Compound  Symmetry  Case  Method  Remark  Result  measured
orthorhombic tridymite (silicon dioxide)  C2221  -1% [001] uniaxial strain  MACE-MPA-0 (machine-learned potential)  -  E(ε) − E(0) 0.304 meV per atom; applied uniaxial stress (σ > 0 for tension) -0.635 GPa  -
Co2 Ni1 Ru1 Si8  R3m  (0001) in-plane biaxial strain of +2.25%  PBE  -  density of states N(E) averaged over approximately EF ± 0.4 eV 0.365 states/eV per atom; direction-averaged in-plane stress σip (positive for tension) 5.481 GPa  -
Al2 Pt1 Ti1  Fm-3m  -0.5% [110] uniaxial strain  PBE  -  ρ 8.120 g cm⁻³; mean distance to the closest neighbouring atom 2.697 Å; shortest Al nearest-neighbour distance 2.696 Å; longest center-to-vertex distance in the Al coordination polyhedron 2.708 Å; mean transverse strain ε_trans 0.167 %  -
O6 Pb1 Sr1 Ti2  Fm-3m  -  PBEsol  -  average volume per atom 12.0 Å3/atom  -
In3GaSb4  R3m  -  PBEsol  -  average volume per atom 33.1 Å3/atom  -
Hf1 Mo1 N2  P-6m2  -1% [1-100] uniaxial strain  PBE  -  density of states N(E) averaged over approximately EF ± 0.2 eV 0.274 states/eV per atom; mean Fermi velocity ⟨vF⟩ 2.419 10⁵ m/s; E(ε) − E(0) 1.459 meV per atom; applied uniaxial stress (σ > 0 for tension) -4.433 GPa  -
elemental silver  -  -  optB88-vdW  -  average volume per atom 18.3 Å3/atom  volume 16.87 Å³/atom (diffraction)
cubic CaVO3  Pm-3m  12 GPa  r2SCAN  doubtful  largest atomic spin magnetic moment 0.725 μ_B  -
ordered LaSb0.25As0.75  Pm-3m  -  AM05  doubtful: the k-mesh, or the interpolation on it, may be too coarse  lowest Γ-point phonon frequency excluding acoustic modes (imaginary reported as negative) -59.85 cm^-1  -
copper(I) tetrathiophosphate  Pmn21  [100], [001] shear strain component = +6.75%  PBE0  -  calculated smallest direct gap 3.010 eV  -
germanium(IV) nitride  P31c  4 GPa  HSE06@PBE  -  calculated band gap 3.93 eV  -
Bi1 Cl2 Cu1 S1  Cmcm  -  vdW-DF-cx  -  average volume per atom 21.0 Å3/atom  volume 21.81 Å³/atom (diffraction)
PbSiC2  P3m1  -  PET-OMat-S (machine-learned potential)  -  average volume per atom 14.4 Å3/atom  -
stannic oxide  P3221  -  PBEsol  -  ρ 5.071 g cm⁻³; mean distance to the closest neighbouring atom 1.957 Å; length of lattice vector a 5.227 Å; c 6.256 Å; average of the 4 shortest interatomic distances from the Sn site 1.963 Å  SnO2 (rutile, P42/mnm): density 6.994 g/cm³
beta′-CdAg  -  -  LDA (VWN)  doubtful  mean Fermi velocity ⟨vF⟩ 14.64 10⁵ m/s  -
yttrium monobromide  P-3m1  -  rVV10  -  density of states N(E) averaged over approximately EF ± 0.2 eV 1.374 states/eV per atom; mean Fermi velocity ⟨vF⟩ 2.030 10⁵ m/s  -
Nb5Si3  I4/mcm  -  rev-vdW-DF2  -  density of states N(E) averaged over approximately EF ± 0.4 eV 0.429 states/eV per atom  -
C1 Hf2 N3 Si1 Ti3  Imm2  6 GPa  PBE  -  average volume per atom 12.4 Å3/atom  -
dihafnium nitride  P42/mnm  (001) in-plane biaxial strain of +1.2%  SevenNet-l3i5 (machine-learned potential)  -  E(ε) − E(0) 3.824 meV per atom; direction-averaged in-plane stress σip (positive for tension) 3.264 GPa  -
Ni1 W2  Fm-3m  -  EAM (force field)  without LO-TO splitting  maximum zone-center phonon frequency (no LO-TO splitting) 250 cm^-1  -
ordered Ge0.75Si0.25O2  P2  -  r2SCAN  -  shortest Ge nearest-neighbour distance 1.850 Å; longest center-to-vertex distance in the Ge coordination polyhedron 1.961 Å  -
Ba1 Bi1 I1 O2  Cmcm  -  PBE+D4  without LO-TO splitting  maximum zone-center phonon frequency (no LO-TO splitting) 505 cm^-1  -
Ce1 Co2 La1 Si2  P4mm  (001) in-plane biaxial strain of -1%  PBEsol  -  net magnetic moment μ 0.23 μB per atom  -
vanadium(IV) sulfide  Pa-3  (001) in-plane biaxial strain of +1%  PBEsol  -  net magnetic moment μ 0.47 μB per atom  -
C3 Ge3 Si4 Sn2  P3m1  -  LDA  doubtful: it includes the strain energy of another functional's geometry  heat of formation 0.17 eV/atom  -
Fe2 Ni5  R-3m  (11-20) in-plane biaxial strain of -0.75%  MACE-MPA-0 (machine-learned potential)  -  average volume per atom 11.2 Å3/atom  -
Cr2 Mn1 O6 Sb1  R3  -  r2SCAN  -  net magnetic moment μ 1.00 μB per atom  -
Ni  Fm-3m  spins ferromagnetic  PBEsol  -  average volume per atom 10.4 Å3/atom  Ni (Fm-3m): volume 10.94 Å³/atom (293 K, diffraction)
O10 Ti5 V1  Amm2  (001) in-plane biaxial strain of +1%  PBEsol  -  net magnetic moment μ 0.28 μB per atom  -
CaAg5  P6/mmm  -  PBEsol  -  heat of formation -0.16 eV/atom  -
ordered WSe1.5Te0.5  Cm  -  optB88-vdW  -  heat of formation -0.38 eV/atom  -
Mg2CuZnO4  P4mm  -  SevenNet-l3i5 (machine-learned potential)  -  G_VRH 64.39 GPa; modulus of elasticity (Hill average) 170.4 GPa; elastic stiffness coefficient c11 269.5 GPa; elastic stiffness coefficient c12 83.91 GPa; elastic stiffness coefficient c13 135.8 GPa; elastic stiffness coefficient c33 197.4 GPa  -